Computed values

Task: estimate the MACE-MPA-0+D3(BJ) (machine-learned potential) result for InBi3S6 (P21/m, monoclinic).
Answer: atomic volume 23.4 Å³/atom

Task: estimate the DFT-HSE06 result for In2S (diindium sulfide) (P21/m, monoclinic).
Answer: atomic volume 24.9 Å³/atom

Task: estimate the DFT-r2SCAN result for MgRu2Sn2 (P4/mbm).
Answer: atomic volume 17.8 Å³/atom

As measured, YSb (Fm-3m) has a volume of 29.28 Å³/atom (diffraction).
Task: estimate the DFT-PBEsol result for rock-salt yttrium monoantimonide (remark: doubtful).
Answer: atomic volume 28.6 Å³/atom